{"formula": "tetragonal BeZnSe₂", "sg": "P4̄m2, #115", "xc": "r²SCAN", "mixing enthalpy with respect to F4̄3m ZnSe and F4̄3m BeSe [meV/atom]": 26.27}
{"formula": "AlB2-type TiB₂", "sg": "P6/mmm, #191", "case": "+1.2% uniaxial strain along [1-100]", "xc": "GGA-PBEsol", "lowest optical-branch frequency at the BZ center (negative for an imaginary mode) [cm-1]": 513.9, "electron-phonon coupling constant λ": 0.112, "electron mean free path at 300 K [nm]": 41.34}
{"formula": "zinc-blende CdSe", "experimental value": "CdSe (P63mc): volume 28.05 Å³/atom (diffraction)", "xc": "GGA-PBEsol", "cell volume per atom [Å^3/atom]": 28}
{"formula": "w-BN", "sg": "P6₃mc, #186", "experimental value": "bulk modulus 400 GPa (wurtzite, 300 K)", "xc": "GGA-PBE", "bulk elastic modulus [GPa]": 371}
{"formula": "orthorhombic NbMoN₂", "sg": "Pmm2, #25", "xc": "GGA-PBEsol", "D(E) averaged from about 0.2 eV below to about 0.2 eV above EF [states/eV per atom]": 0.385, "Fermi-surface average of vF [10⁵ m/s]": 4.680, "modulus of rigidity (Hill average) [GPa]": 208.5, "Hill Young's modulus EH [GPa]": 523.9, "orientationally averaged unscreened plasma frequency [eV]": 4.990, "directionally averaged resistivity–mean free path product [10⁻¹⁶ Ω m²]": 10.58}
{"formula": "tetragonal PtHg₂", "sg": "P4/mmm, #123", "experimental value": "a = 4.687, c = 2.913 Å (diffraction), density 15.6 g/cm³ (PtHg2 type, tetragonal, calculated from lattice parameters)", "xc": "GGA-PBEsol", "unit-cell edge length a [Å]": 4.746, "cell length c [Å]": 2.927, "density [g/cc]": 15.02, "average nearest-neighbor distance [Å]": 2.788}
{"formula": "cubic CdIn₂", "sg": "Fm3̄m, #225", "xc": "GGA-PBEsol", "D(E) averaged from about 0.2 eV below to about 0.2 eV above EF [states/eV per atom]": 0.381, "Fermi-surface average of vF [10⁵ m/s]": 13.15, "modulus of rigidity (Hill average) [GPa]": 6.16, "Hill Young's modulus EH [GPa]": 17.63, "elastic stiffness constant C11 [GPa]": 50.02, "elastic stiffness constant C12 [GPa]": 38.98}
{"formula": "zinc-blende AlSb", "experimental value": "band gap 1.6 eV (zincblende, 0 K)", "xc": "r²SCAN", "calculated E_gap [eV]": 1.5}
{"formula": "tetragonal K₂BrCl", "sg": "P4/mmm, #123", "xc": "r2SCAN+D3(BJ)", "conduction-band effective mass [m_0]": 0.42}
{"formula": "β-H₂CdO₂", "case": "-0.8% biaxial strain in the (0001) plane", "xc": "PBE+D3(BJ)", "mh* (harmonic average over directions) [m_0]": 1.160, "modulus of rigidity (Hill average) [GPa]": 23.04, "Hill Young's modulus EH [GPa]": 59.81, "elastic stiffness constant C11 [GPa]": 110.3, "elastic stiffness constant C12 [GPa]": 55.53}
{"formula": "NiIn2", "sg": "I4/mcm", "xc": "PW91", "calculated E_gap [eV]": 0.0}
{"formula": "C15 SrPt₂", "experimental value": "density 13.65 g/cm³ (Cu2Mg type (C15)), a = 7.777 Å (powder)", "xc": "GGA-PBEsol", "density [g/cc]": 13.62, "average nearest-neighbor distance [Å]": 2.899, "unit-cell edge length a [Å]": 7.754, "average distance from the Sr site to its 16 nearest neighbors [Å]": 3.250}